DFT results

We ran HSE on W substituting for Ta in A15 Ta3Au (space group Pm-3n) (1 in 24) and found that its substitution energy is 0.6 eV.
When IrBiSb (space group P2_1/c) is calculated with HSE, the calculated smallest direct gap is 0.604 eV.
When InSb3S6 (space group P2_1/m) is calculated with PET-OMAD-S+D3(BJ) (machine-learned potential), the lowest optical phonon at the zone centre (negative if imaginary) is 29.99 cm⁻¹.
We ran SevenNet-0 (machine-learned potential) on Ca2MgTe2S (space group Immm) and found that its elastic Debye temperature is 261.0 K.
When a neutral vacant tin site in ordered ZrSn0.5Si0.5Te (space group P-4m2) (24-atom simulation cell) is calculated with HSE, the calculated gap between filled and empty levels is 0.000 eV.
We ran rVV10 on ordered HfSe1.25S0.75 (space group Pm) and found that its bulk modulus is 36 GPa.
We ran BEEF-vdW on the (110) surface of Ca2Cr3O8 (space group C2/m) (15.3 Å film) (remark: doubtful: it includes the strain energy of another functional's geometry) and found that its surface energy is 0.7 J/m².
We ran HSE on the (110) surface of RaO (space group Fm-3m) (22.1 Å film) and found that its mean distance to the nearest neighbour is 2.710 Å, its distance between the film's outermost nuclei is 20.15 Å and its shortest distance between two atoms is 2.578 Å.
We ran GGA-PBEsol on a thin film exposing the (110) face of AgIn5 (~9 Å thick, outermost In replaced by Cd) and found that its mean distance to the nearest neighbour is 2.994 Å, its height between the outermost atoms is 6.682 Å and its distance from a replaced site to the nearest atom of the rest of the film is 2.919 Å.
We ran r²SCAN on MnZn (space group P4/mmm) and found that its net magnetic moment is 1.9 μB per atom.
We ran N12 on Ba3SrZr2S4Te4 (space group Amm2) and found that its energy of mixing from Ba2ZrS2Te2 and Sr2ZrS2Te2 in the I4/mmm structure is 2.524 meV/atom.
We ran GGA-PBEsol on the (001) face of Ti3Zn2N (space group P4_132) (8.4 Å thick film) and found that its density of states within about 0.2 eV of the Fermi level is 1.015 states/eV per atom.
We ran r2SCAN+D3(BJ) on tetragonal AgGaS2 and found that its calculated widest gap near the Fermi level is 1.622 eV and its calculated gap between filled and empty levels is 1.622 eV. Measurements on AgGaS2 (I-42d) find a band gap of 2.7 eV (77 K, photoluminescence excitation).
We ran HSE on substitutional vanadium on the niobium site (site 1 of 2) in Ti5Nb3N8 (space group P-1) (sublattice concentration 1/6) (remark: doubtful: the cell isn't fully relaxed) and found that its substitution energy is -0.8 eV.
We ran r²SCAN on RhAuCu2 (space group P4/mmm) and found that its density of states within about 0.4 eV of the Fermi level is 0.909 states/eV per atom.
When a 2D form of PbGe2Br6 (space group C2/m) (number of layers: 1) is calculated with DFT-LDA, the hole mass (harmonic mean over directions) is 1.461 m_e.
When Co3IrAl2Ga2 (space group Pmmm) is calculated with DFT-LDA, the net magnetic moment is 0.0 μB per atom.
We ran HISS on substitutional cadmium on the silver site in Y2RuAgC (space group P4/mmm) (sublattice concentration 1/6) and found that its density of states within about 0.4 eV of the Fermi level is 0.351 states/eV per atom.
We ran HSE on the (010) face of Li3OsO4 (space group C2/m) (5.8 Å thick film) (remark: not the ground state) and found that its largest spin moment on one atom is 1.533 μB.
When Ni2ZnSn4 (space group C2/m) is calculated with GGA-PBEsol, the volume is 19 Å³ per atom.
We ran HSE on a neutral C vacancy (site 2 of 3) in Ti6Cr2C3N5 (space group P1) (32-atom cell) and found that its density of states within about 0.4 eV of the Fermi level is 0.224 states/eV per atom, its spin polarisation near the Fermi level is -12.43 %, its net spin moment of the cell is 9.401 μB and its largest spin moment on one atom is 2.661 μB.
When the (110) face of Ca3Pd2Ag (space group P4/mmm) (7.5 Å thick film) is calculated with BEEF-vdW, the work function is 3.3 eV.
When the (101) face of IrRh2Al3 (space group P4/mmm) (11.3 Å thick film) is calculated with HSE (remark: doubtful: it includes the strain energy of another functional's geometry), the surface energy is 2.6 J/m².
When the (100) face of Cs2AuBr7 (space group I4/mmm) (8.0 Å thick film) is calculated with r²SCAN, the ionization potential is 6.7 eV.